At the r2SCAN+rVV10 level, boron nitride (#187) shows a theoretical VBM–CBM gap of 4.89 eV. In the lab, it shows an optical gap of 6.04 eV (deep-UV cryogenic micro-photoluminescence of the exciton).
At the DFT (PBEsol) level, InGaN2 (P-4m2) (+2% biaxial strain in the (110) plane) (remark: doubtful: the gap is so narrow that the bands may be crossed or inverted) shows a theoretical VBM–CBM gap of 0.14 eV. In experiments on In0.5Ga0.5N (alloy, wurtzite, P63mc), the band gap is 1.75 eV (film, 295 K, optical absorption).
According to DFT (PBEsol), aluminum arsenide (#216) (in the unit cell of AlP) has a theoretical VBM–CBM gap of 1.12 eV. Measurements on unstrained AlAs (F-43m) find a band gap of 2.2 eV (298 K).
According to PBE+D3, MgZnO₂ (#160) (-0.75% (0001) biaxial strain) has a theoretical VBM–CBM gap of 1.67 eV. In experiments on Mg0.5Zn0.5O (alloy), the band gap is 4.5 eV (film).
According to PBE0@PBE, tetragonal barium peroxide (-1.2% (001) biaxial strain) has a theoretical VBM–CBM gap of 4.72 eV.
At the DFT (PBEsol) level, Cu3Au-type NbIr₃ (in the unit cell of HfIr₃) shows a theoretical VBM–CBM gap of 0.00 eV.
At the GW (G0W0@PBE) level, zinc oxide (#216) shows a theoretical VBM–CBM gap of 1.81 eV. When it is measured, the band gap is 3.27 eV (zinc blende).
At the DFT (PBE) level, infinite-layer CaCuO₂ (10 GPa) shows a theoretical VBM–CBM gap of 0.00 eV. In the lab, CaCuO2 (P4/mmm) at ambient pressure shows a band gap of 1.5 eV.
At the SCAN level, CdSnSSe (R3m) (on the lattice of PbSnSSe) shows a theoretical VBM–CBM gap of 0.64 eV.
According to DFT (PBEsol), perovskite-type LaRh₃B has a theoretical VBM–CBM gap of 0.00 eV. When it is measured, the band gap is 0 eV (a metal, no gap).
At the hybrid DFT (HSE06) level, antimony monoiodide (#194) shows a theoretical VBM–CBM gap of 0.00 eV.
At the DFT (r2SCAN) level, AlCu (#194) (in the unit cell of SnCu) shows a theoretical VBM–CBM gap of 0.00 eV. In the lab, unstrained AlCu (body-centered orthorhombic) shows a band gap of 0 eV (metallic, no gap).
At the GW (G0W0@PBE) level, K3Sb (P63/mmc) shows a theoretical VBM–CBM gap of 0.78 eV. Measurements on it find a band gap of 1.1 eV (α).
At the DFT (PBE) level, CdAg₂S₂ (#164) shows a theoretical VBM–CBM gap of 0.00 eV.
At the DFT (r2SCAN) level, antifluorite sodium selenide shows a theoretical VBM–CBM gap of 2.66 eV.
According to PBE0@PBE, hexagonal La2O3 (P-3m1) (-3.6% uniaxial strain along [0001], other dimensions held) has a theoretical VBM–CBM gap of 6.34 eV. In the lab, unstrained La2O3 (P-3m1) shows a band gap of 6.0 eV.